{"formula": "TiZrLaKO6", "sg": "F-43m", "xc": "r²SCAN", "volume [Å³ per atom]": 13.0}
{"formula": "UGeS", "sg": "I4/mmm", "measured": "UGeS (P4/nmm): volume = 20.11 Å³/atom (diffraction)", "xc": "GGA-PBEsol", "volume [Å³ per atom]": 18.6}
{"formula": "Ni6Ir", "sg": "R-3m", "xc": "SevenNet-l3i5 (machine-learned potential)", "volume [Å³ per atom]": 11.6}
{"formula": "AlRuCrHf", "sg": "F-43m", "xc": "r2SCAN-L", "volume [Å³ per atom]": 15.5}
{"formula": "TiCrCl5", "sg": "Immm", "xc": "GGA-PBEsol", "volume [Å³ per atom]": 23.9}
{"formula": "SnIn4Sb2Se", "sg": "C2", "xc": "GGA-PBEsol", "volume [Å³ per atom]": 33.7}
{"formula": "Zn4Sb2S", "sg": "I4/mmm", "xc": "PET-MAD-S 1.6 (machine-learned potential)", "volume [Å³ per atom]": 22.3}
{"formula": "Ge8SiC7", "sg": "P3m1", "case": "at 1.5 GPa", "xc": "GFN1-xTB (tight binding)", "volume [Å³ per atom]": 13.8}
{"formula": "C6H2F4", "sg": "P21/c", "measured": "volume = 11.81 Å³/atom (173 K, diffraction)", "xc": "r2SCAN+D3(BJ)", "volume [Å³ per atom]": 10.9}
{"formula": "CdCu2SrSb2", "sg": "P-3m1", "xc": "PET-MAD-S 1.6 (machine-learned potential)", "volume [Å³ per atom]": 22.7}
{"formula": "Ta2Ti5", "sg": "C2/m", "xc": "mBEEF", "volume [Å³ per atom]": 17.0}
{"formula": "Au3Ag5", "sg": "P4/mmm", "xc": "r²SCAN", "volume [Å³ per atom]": 17.4}
{"formula": "FeCoF6", "sg": "R-3", "xc": "r²SCAN", "volume [Å³ per atom]": 12.5}
{"formula": "Mg6Ba2Si2Ge", "sg": "Amm2", "xc": "r²SCAN", "volume [Å³ per atom]": 26.0}
{"formula": "1T-NbSe2", "measured": "NbSe2 (P-6m2): volume = 22.24 Å³/atom (diffraction)", "xc": "r2SCAN+rVV10", "volume [Å³ per atom]": 22.3}
{"formula": "WCuS2Se2", "sg": "P-3m1", "xc": "r2SCAN+rVV10", "volume [Å³ per atom]": 18.5}
{"formula": "CuAlF6", "sg": "P-3", "xc": "GGA-PBEsol", "remark": "doubtful", "volume [Å³ per atom]": 11.1}
{"formula": "BaAl4", "sg": "I4/mmm", "case": "+0.75% biaxial strain in the (001) plane", "xc": "r²SCAN", "volume [Å³ per atom]": 23.8}
{"formula": "Cu8U3ScSi8", "sg": "I4mm", "xc": "GGA-PBEsol", "volume [Å³ per atom]": 15.0}
{"formula": "KRb2As", "sg": "P63/mmc", "xc": "r²SCAN", "volume [Å³ per atom]": 40.7}
{"formula": "Zr2SbP", "sg": "P63/mmc", "xc": "r²SCAN", "volume [Å³ per atom]": 21.3}
{"formula": "Cu2LuO4", "sg": "I41/a", "xc": "MACE-MPA-0 (machine-learned potential)", "volume [Å³ per atom]": 10.7}
{"formula": "Nb6PdGa", "sg": "P-3", "xc": "r²SCAN", "volume [Å³ per atom]": 17.2}
{"formula": "CsCl-type RhIn", "sg": "Pm-3m", "case": "+1% biaxial strain in the (110) plane", "measured": "unstrained RhIn (Pm-3m): volume = 16.32 Å³/atom (diffraction)", "xc": "AM05", "volume [Å³ per atom]": 16.3}
{"formula": "BaAgBi", "sg": "P63/mmc", "case": "-3% biaxial strain in the (11-20) plane", "measured": "unstrained BaAgBi (P63/mmc): volume = 32.39 Å³/atom (diffraction)", "xc": "MACE-MPA-0 (machine-learned potential)", "volume [Å³ per atom]": 32.2}
{"formula": "SrCrO2", "sg": "P4/mmm", "case": "-1% biaxial strain in the (100) plane", "xc": "HSE", "volume [Å³ per atom]": 13.5}
{"formula": "NbGaO4", "sg": "P1", "case": "P1 site ordering, fraction of unlike pairs = 59%", "measured": "NbGaO4 (C2): volume = 12.59 Å³/atom (diffraction)", "xc": "r²SCAN", "volume [Å³ per atom]": 12.8}
{"formula": "Ge2H6O2S", "sg": "Cmcm", "xc": "HSE06+D3", "remark": "doubtful: two programs disagree under rVV10", "volume [Å³ per atom]": 14.3}
{"formula": "Cd5SnSe3TeS2", "sg": "Cm", "xc": "GGA-PBEsol", "volume [Å³ per atom]": 22.7}
{"formula": "Al3RhCa4", "sg": "Pmm2", "xc": "GGA-PBEsol", "volume [Å³ per atom]": 25.8}
{"formula": "MoTa2S4Se2", "sg": "P-6m2", "xc": "rev-vdW-DF2", "volume [Å³ per atom]": 20.2}
{"formula": "TaSiGe", "sg": "P3112", "case": "uniaxial strain ∥ [0001]: -2.4%", "xc": "HSE03", "volume [Å³ per atom]": 15.0}